LDA gives h-BN (P63/mmc) a V/N of 8.6 Å3/atom. In the lab, it shows a volume of 9.04 Å³/atom (diffraction).
Stillinger-Weber (force field) predicts that Zn4SSe2Te (Pmm2) (+2% uniaxial strain along [100]) has an E_strained − E_unstrained of 2.921 meV atom⁻¹ and a longitudinal stress in uniaxial tension (+) or compression (−) of 1.984 GPa.
PBE gives willemite-II Si3N4 (-1.5% biaxial strain in (111), no Poisson relaxation) a mean nearest-neighbor separation of 1.736 Å, a distance from silicon to the closest atom in its first coordination shell of 1.734 Å and a d_max from Si to its first coordination shell of 1.744 Å.
WC gives NiAu4 (Im-3m) (same cell size and shape as NiHg4) (remark: doubtful) an average DOS within approximately ±0.2 eV of the Fermi level of 0.851 states/eV per atom.
r2SCAN+rVV10 predicts that PdPt2Co3O6 (C2/m) (remark: doubtful) has an average DOS within approximately ±0.4 eV of the Fermi level of 0.195 states/eV per atom.
HSE06@PBE gives HfGe2SiO8 (Cmmm) (uniaxially strained by +2.4% along [010]) a computed bandgap energy of 4.13 eV.
r2SCAN+rVV10 gives NaBiHf2O6 (R3) (same cell size and shape as NaBiTi2O6) a directional harmonic mean hole mass ⟨1/mh*⟩⁻¹ of 2.130 m₀.
PET-OMAD-S (machine-learned potential) predicts that Al2Ga2P3As (Pm) (+1.6% uniaxial strain along [100]) has a V/N of 21.1 Å3/atom.
vdW-DF-C09 predicts that ZrPdS4 (P2/m) has a shear modulus (VRH average) of 27.86 GPa, an E_Hill of 70.21 GPa and a νH of 0.260.
r²SCAN gives ScZn3B (Pm-3m) a ΔEf of 0.21 eV atom⁻¹.
r²SCAN gives Sc4O3S3 (P2/m) (P = 8 GPa) a d_max from O to its first coordination shell of 2.273 Å and a change in cell volume of -6.915 %.
PBE predicts that rutile-type CaBr2 (P42/mnm) (+1% uniaxial strain along [110]) has a conduction-band effective mass of 0.74 m₀.